Simulation summary

Q: What does PET-OMat-S (machine-learned potential) give for intermetallic Li2MgPb (P6_3/mmc) (remark: without LO-TO splitting)?
A: The highest zone-center phonon frequency is 345 cm-1.

Task: estimate the PET-MAD-S 1.6 (machine-learned potential) result for Al2AsInSb2 (Cm) (remark: without LO-TO splitting).
Answer: highest zone-center phonon frequency 335 cm-1

Task: estimate the r2SCAN result for a 2D slab of SSeW (under an in-plane biaxial strain of -1.2%) (remark: without LO-TO splitting).
Answer: highest zone-center phonon frequency 424 cm-1

Q: What does PET-OMAD-S (machine-learned potential) give for potassium antimonide (P6_3/mmc) (1.5 GPa) (remark: without LO-TO splitting)?
A: The highest zone-center phonon frequency is 151 cm-1.

Q: What does PET-MAD-S 1.6 (machine-learned potential) give for WNbC (tungsten niobium carbide) (R3m) (remark: without LO-TO splitting)?
A: The highest zone-center phonon frequency is 626 cm-1.

Task: estimate the Tersoff (force field) result for SiO2 (P6322) (+1.2% biaxial strain in the (0001) plane) (remark: without LO-TO splitting).
Answer: highest zone-center phonon frequency 1231 cm-1
As measured, unstrained SiO2 (rutile (stishovite), P42/mnm) has a highest zone-centre phonon of 967 cm⁻¹ (Raman scattering).

Task: estimate the PBE+D3(BJ) result for niobium disulfide (P-3m1) (+2% equibiaxial strain in (0001)) (remark: without LO-TO splitting).
Answer: highest zone-center phonon frequency 390 cm-1
In experiments on unstrained NbS2 (3-layer polytype, R3m), the highest zone-centre phonon is 450 cm⁻¹ (Raman spectroscopy).

Task: estimate the PET-OMat-S (machine-learned potential) result for TiMoN2 (R-3m) (remark: without LO-TO splitting).
Answer: highest zone-center phonon frequency 525 cm-1

Task: estimate the rigid-ion Morse (force field) result for zinc metastannate (C2/m) (remark: without LO-TO splitting).
Answer: highest zone-center phonon frequency 819 cm-1

Q: What does PBEsol give for cubic cesium silver indium chloride (+2% uniaxial deformation along [111]) (remark: without LO-TO splitting)?
A: The highest zone-center phonon frequency is 273 cm-1.
Measurements on unstrained Cs2AgInCl6 (Fm-3m) find a highest zone-centre phonon of 298 cm⁻¹ (powder, Raman spectroscopy).

Q: What does LDA give for CuPt-ordered In0.5Ga0.5P (remark: without LO-TO splitting)?
A: The highest zone-center phonon frequency is 362 cm-1.
In experiments on In0.5Ga0.5P (alloy, F-43m), the highest zone-centre phonon is 372 cm⁻¹ (infrared transmission).

Q: What does SevenNet-l3i5 (machine-learned potential) give for KSrZrNbO6 (F-43m) (remark: without LO-TO splitting)?
A: The highest zone-center phonon frequency is 842 cm-1.

Q: What does PBE give for ordered In0.5Ga0.5Sb (P3m1) (remark: without LO-TO splitting)?
A: The highest zone-center phonon frequency is 194 cm-1.

Q: What does SCC-DFTB (tight binding) give for hcp silver ((10-10) biaxial strain, ε∥ = +2.4%, ε⊥ = 0) (remark: without LO-TO splitting)?
A: The highest zone-center phonon frequency is 103 cm-1.

Q: What does PBEsol give for ordered In0.75Ga0.25Te (I-42m) (remark: without LO-TO splitting)?
A: The highest zone-center phonon frequency is 198 cm-1.

Task: estimate the r2SCAN result for rock salt vanadium monoxide (remark: not the ground state; doubtful; without LO-TO splitting).
Answer: highest zone-center phonon frequency 312 cm-1

Task: estimate the PET-OMAD-S (machine-learned potential) result for GeP8Si4Sn (Pm) (remark: without LO-TO splitting).
Answer: highest zone-center phonon frequency 531 cm-1

Task: estimate the PBEsol result for zinc selenide (F-43m) (in the ZnS lattice) (remark: without LO-TO splitting).
Answer: highest zone-center phonon frequency 270 cm-1
Experiment gives unstrained ZnSe (zinc blende, F-43m) a highest zone-centre phonon of 205 cm⁻¹ (powder, 300 K, Raman scattering).

Task: estimate the GFN1-xTB (tight binding) result for a 2D slab of zirconium disulfide (-0.75% uniaxial strain along the shortest lattice vector) (remark: without LO-TO splitting).
Answer: highest zone-center phonon frequency 285 cm-1

Q: What does PET-MAD-S 1.6+D3(BJ) (machine-learned potential) give for selenium (P3_121) (remark: doubtful: it relaxed to a cell whose proportions differ from the given one's by over 8%; without LO-TO splitting)?
A: The highest zone-center phonon frequency is 221 cm-1.
As measured, it has a highest zone-centre phonon of 237 cm⁻¹ (trigonal, A1 Raman).

Q: What does PET-OMat-S (machine-learned potential) give for Hf3InN4 (Pm-3m) (remark: without LO-TO splitting)?
A: The highest zone-center phonon frequency is 473 cm-1.

Q: What does PBE give for ZrTa (P-3m1) (remark: without LO-TO splitting)?
A: The highest zone-center phonon frequency is 185 cm-1.

Q: What does PET-MAD-S 1.6 (machine-learned potential) give for S4SeSn4Te3 (R3m) (remark: without LO-TO splitting)?
A: The highest zone-center phonon frequency is 298 cm-1.

Task: estimate the PBEsol result for niobium disilicide (I4/mmm) (in the WSi2 lattice) (remark: without LO-TO splitting).
Answer: highest zone-center phonon frequency 397 cm-1

Q: What does PET-OMat-S+D3(BJ) (machine-learned potential) give for Ge5N8Zr (R-3m) (remark: without LO-TO splitting)?
A: The highest zone-center phonon frequency is 821 cm-1.

Task: estimate the PBEsol result for Cd2S2SeZn (I-4m2) (-0.5% equibiaxial strain in (001)) (remark: without LO-TO splitting).
Answer: highest zone-center phonon frequency 297 cm-1

Task: estimate the PET-MAD-S 1.6 (machine-learned potential) result for a 2D slab of SnPtSe4 (tin platinum selenide) (under an in-plane biaxial strain of +1%) (remark: without LO-TO splitting).
Answer: highest zone-center phonon frequency 221 cm-1

Task: estimate the SevenNet-l3i5 (machine-learned potential) result for Br2CsHPb (P4/mmm) (remark: without LO-TO splitting).
Answer: highest zone-center phonon frequency 554 cm-1

Q: What does PET-OMAD-S (machine-learned potential) give for BaFCl (F-43m) (remark: without LO-TO splitting)?
A: The highest zone-center phonon frequency is 198 cm-1.

Task: estimate the MACE-MPA-0 (machine-learned potential) result for ordered Ta0.5Nb0.5Si2 (P2) (remark: without LO-TO splitting).
Answer: highest zone-center phonon frequency 396 cm-1

Task: estimate the PBEsol result for ClNPt2 (P-4m2) (+1.6% equibiaxial strain in (001)) (remark: without LO-TO splitting).
Answer: highest zone-center phonon frequency 732 cm-1

Task: estimate the CHGNet 0.3.0 (machine-learned potential) result for TaIrO4 (tantalum iridium oxide) (Cmmm) (remark: without LO-TO splitting).
Answer: highest zone-center phonon frequency 612 cm-1